{"compound": "ZrCo3B2", "space_group": "P6/mmm", "method": "DFT-PBEsol", "volume per atom [Å3/atom]": 10.0, "lab value": "volume 10.39 Å³/atom (diffraction)"}
{"compound": "CsTaB2O6", "space_group": "Cm", "method": "DFT-HSE06", "calculated VBM–CBM gap [eV]": 5.01}
{"compound": "LaV2B6", "space_group": "Immm", "method": "DFT-r2SCAN", "density ρ [g/cm^3]": 5.63, "energy relative to competing phases [meV atom⁻¹]": 54, "cohesive energy (E_coh) [eV/atom]": 6.30, "electronic density of states at the Fermi level N(EF) [per eV per atom]": 0.43}
{"compound": "Hf3Zr3NiTe2", "space_group": "I4mm", "method": "DFT-r2SCAN", "net magnetization [Bohr magnetons per atom]": 0.00}
{"compound": "Na2Tl2SiTe4", "space_group": "C2/c", "method": "r2SCAN+rVV10", "volume per atom [Å3/atom]": 32.5}
{"compound": "Ta2MoB2", "space_group": "P4/mbm", "method": "DFT-r2SCAN", "density ρ [g/cm^3]": 13.14, "energy relative to competing phases [meV atom⁻¹]": -56, "cohesive energy (E_coh) [eV/atom]": 7.55, "electronic density of states at the Fermi level N(EF) [per eV per atom]": 0.21}
{"compound": "ZnTe", "system": "start: PBE", "method": "G₀W₀@PBE", "smallest vertical band gap at the G_0W_0(PBE) level [eV]": 2.35, "PBE-based G0W0 lowest direct band gap minus fundamental band gap [eV]": 0.00, "lab value": "band gap 2.25 eV (cubic, 300 K)"}
{"compound": "HgSb2S4", "space_group": "C2/m", "method": "r2SCAN+rVV10", "formation enthalpy [eV/atom]": -0.18}